We ran GLLB-SC on rhombohedral BaTiO₃ (+2.4% biaxial strain in the (0001) plane) and found that its harmonic average of the effective mass of holes over crystal directions is 1.660 m_e.

We ran DFT (PBEsol) on LiAgH₂O₂ [Pma2, orthorhombic] (at 6 GPa) (remark: doubtful) and found that its harmonic average of the effective mass of holes over crystal directions is 1.582 m_e.

When Sr₂RuNbO₆ [C2/m, monoclinic] (-1% uniaxial strain along [010]) is calculated with DFT (PBE), the net magnetization is 0.10 μB per atom.

When hcp Y (-1.2% biaxial strain in the (0001) plane) is calculated with DFT (PBEsol), the mean atomic volume is 30.7 Å³ per atom. As measured, unstrained Y (P63/mmc) has a volume of 33.79 Å³/atom (diffraction).

When Ag2CoAl [P3m1] (at 2.5 GPa) is calculated with rev-vdW-DF2, the density of states within about 0.2 eV of the Fermi energy is 0.667 states/eV per atom, the spin polarization ratio near the Fermi energy is -31.56 % and the largest local magnetic moment (spin contribution) is 1.031 μ_B.

When Re₂O₄Cl₅ [P1, triclinic] (+1.5% biaxial strain in the (001) plane) is calculated with HSE06@PBE, the net magnetization is 0.09 μB per atom.

We ran PET-OMAD-S (machine-learned potential) on WTi₃N₄ [P3̄m1, trigonal] and found that its elastic stiffness constant C44 is 156.2 GPa.

We ran DFT (PBE) on FeAu₄ [R3̄m, rhombohedral] and found that its net magnetization is 0.60 μB per atom. In experiments on FeAu4 (alloy, Fm-3m), the saturation moment per atom is 0.52 μB (saturation magnetisation at 5 K).

We ran DFT (PBEsol) on LiTiO₃ [P4mm, tetragonal] and found that its ΔEf is -2.30 eV atom⁻¹.

We ran LDA (VWN) on ScAuGe [P6₃mc, hexagonal] (remark: doubtful: the average over energy may be far from the value at the Fermi level itself, and can even change the other way) and found that its density of states within about 0.2 eV of the Fermi energy is 0.327 states/eV per atom.

When MnCoPt2 [Pmmm] (-3.6% uniaxial strain along [100]) is calculated with DFT (PBEsol), the longest Co bond length in the first coordination shell is 2.694 Å and the mean ε_trans is 0.874 %.

When Ge2SSe [Pmn21] (-1% biaxial strain in the (010) plane) is calculated with GLLB-SC, the me* is 0.30 m_e.